Q: What does GGA-PBEsol give for LuCu2O4 [I41/a]?
A: The average volume per atom is 10.4 Å³ per atom.

Q: What does GGA-PBEsol give for Pb4CdS3Te2 [C2/m]?
A: The average volume per atom is 27.2 Å³ per atom.

Q: What does r²SCAN give for K2TlFeO4 [I-4] (remark: not the ground state)?
A: The average volume per atom is 17.2 Å³ per atom.

Task: estimate the r²SCAN result for rock-salt AlP [Fm-3m].
Answer: average volume per atom 16.0 Å³ per atom

Q: What does MACE-MPA-0 (machine-learned potential) give for Ru2Ir [P-3m1]?
A: The average volume per atom is 14.1 Å³ per atom.

Q: What does MACE-MPA-0 (machine-learned potential) give for Ag3Zn6Ga2BO12 [I222]?
A: The average volume per atom is 12.4 Å³ per atom.

In the lab, GeO2 (P42/mnm) shows a volume of 9.22 Å³/atom (diffraction).
Q: What does GGA-PBEsol give for α-cristobalite GeO2?
A: The average volume per atom is 14.9 Å³ per atom.

Task: estimate the r²SCAN result for Y2BiSbO8 [Cmmm].
Answer: average volume per atom 13.8 Å³ per atom

Q: What does GGA-PBEsol give for MnV2B4 [Imm2]?
A: The average volume per atom is 8.1 Å³ per atom.

Q: What does HSE06 give for Ba2Mg2PbGe [Imma]?
A: The average volume per atom is 31.7 Å³ per atom.

When SrTiO3 (Pm-3m) is measured, the volume is 11.91 Å³/atom (diffraction).
Task: estimate the HSE06 result for SrTiO3 [R-3].
Answer: average volume per atom 13.2 Å³ per atom

Task: estimate the r2SCAN+D3(BJ) result for Se3S5 [P1].
Answer: average volume per atom 26.3 Å³ per atom